First-principles data

| compound | symmetry | system | functional | remark | result | lab value |
|---|---|---|---|---|---|---|
| Pt8Sb (100) | I4/mmm, No. 139 | 8.4 Å film | r2SCAN meta-GGA | - | electronic density of states near the Fermi level (within about 0.2 eV) 1.101 states/eV per atom | - |
| ordered Zr0.5Ti0.5Te2 | P2/m, No. 10 | neutral vacancy on the tellurium sublattice (V(Te)) (next to 2 Ti and 1 Zr), 24-atom cell | DFT-LDA | - | electronic density of states near the Fermi level (within about 0.4 eV) 0.515 states/eV per atom | - |
| HfFeP (100) | Pnma, No. 62 | 9.3 Å film | HSE06 hybrid DFT | - | E_vac − E_F 4.80 eV | - |
| Ti4InC2P | P-6m2, No. 187 | magnesium-for-titanium substitution (Mg(Ti)) (site 2 of 2), 1 in 16 | HISS | - | electronic density of states near the Fermi level (within about 0.4 eV) 0.333 states/eV per atom | - |
| AgCuAl2Te4 | I-4, No. 82 | - | SOGGA | - | calculated max. energy gap near E_F 1.018 eV; calculated electronic gap between occupied and empty levels 1.018 eV | - |
| HfS3 | P21/m | - | r2SCAN+D3(BJ) | - | a-axis length 5.098 Å; lattice constant b 3.594 Å; unit cell dimension c 8.976 Å | a = 5.092, b = 3.595, c = 8.967 Å (diffraction, on the paper's own axes) |
| BaRuIrGe2 | I-4m2, No. 119 | neutral vacancy on the germanium sublattice (V(Ge)), 25-atom cell | DFT (PBEsol) | - | electronic density of states near the Fermi level (within about 0.4 eV) 0.509 states/eV per atom | - |
| BaNi3 (10-10) | P63/mmc, No. 194 | 10.6 Å film | r2SCAN meta-GGA | - | surface energy γ 1.52 J m⁻² | - |
| Cu4Al (10-11) | P-3m1, No. 164 | 9.0 Å film | HSE12s | doubtful: it includes the strain energy of another functional's geometry | surface energy γ 1.27 J m⁻² | - |
| NbZn2Ga | P4/mmm, No. 123 | neutral zinc antisite on the niobium site (Zn(Nb)), 32-atom cell, from the pure elements | HSE06 hybrid DFT | doubtful: it includes the strain energy of another functional's geometry | formation energy E_f 2.66 eV | - |
| Zr3Ti3Ge2P | P-62m | neutral Ti vacancy, 27-atom cell, from the pure elements | HSE06 hybrid DFT | doubtful: it includes the strain energy of another functional's geometry | formation energy E_f 3.34 eV | - |
| AuCuZn2 | Pmmn | Co substituting for Cu, 1 in 8 | r2SCAN+rVV10 | doubtful: it includes the strain energy of another functional's geometry | energy of substitution 0.36 eV | - |
| ScPdAuAg | I-4m2 | - | v2-sregTM | - | electronic density of states near the Fermi level (within about 0.2 eV) 0.410 states/eV per atom; average electron speed at the Fermi level 4.927 10⁵ m/s | - |
| Y2CN2O2 (11-20) | P-3m1, No. 164 | 7.4 Å film | r2SCAN+rVV10 | - | calculated lowest direct band-gap energy E_dir 3.510 eV | - |
| BaCaZn2Ga2 | P-3m1, No. 164 | neutral vacancy on the barium sublattice (V(Ba)), 24-atom cell, from the pure elements | r2SCAN-L | doubtful: it includes the strain energy of another functional's geometry | formation energy E_f 2.76 eV | - |
| NbRh3 | Pm-3m, No. 221 | sodium-for-niobium substitution (Na(Nb)), 25% Na | r2SCAN meta-GGA | - | a-axis length 3.869 Å; mean dopant-site bond length (CN = 12) 2.773 Å; per-atom volume change ΔV/V_0 0.199 % | - |
| OsAl | - | (110)-oriented film, about 11 Å thick, with Fe for the outermost Os | HSE06 hybrid DFT | - | calculated bandgap energy 0.00 eV | - |
| CdHg5Te6 | P1 | neutral Te vacancy (site 1 of 6), 24-atom cell, from the pure elements | DFT (PBEsol) | - | formation energy E_f 1.36 eV | - |
| WCr2 | - | (001)-oriented film, about 13 Å thick, with Mn for the outermost Cr | DFT-LDA | - | electronic density of states near the Fermi level (within about 0.2 eV) 0.841 states/eV per atom | - |
| Ti4Pt3 | R-3 | neutral H interstitial, 28-atom cell | r2SCAN meta-GGA | - | electronic density of states near the Fermi level (within about 0.4 eV) 0.958 states/eV per atom | - |
| Rb2HgGeSe4 (100) | I-4, No. 82 | 7.7 Å film | r2SCAN meta-GGA | - | surface energy γ 0.19 J m⁻² | - |
| BaSnF6 | Fm-3m | (001) surface, 4.5 Å film | HSE06 hybrid DFT | - | valence band maximum below the vacuum level 10.06 eV | - |
| HfCoAl2 (001) | Cmcm, No. 63 | 13.2 Å film | HISS | - | electronic density of states near the Fermi level (within about 0.2 eV) 0.194 states/eV per atom | - |
| orthorhombic PVO4 | Cmcm, No. 63 | neutral phosphorus antisite on the vanadium site (P(V)), 36-atom cell, from the pure elements | DFT (PBEsol) | not the ground state | formation energy E_f 4.26 eV | - |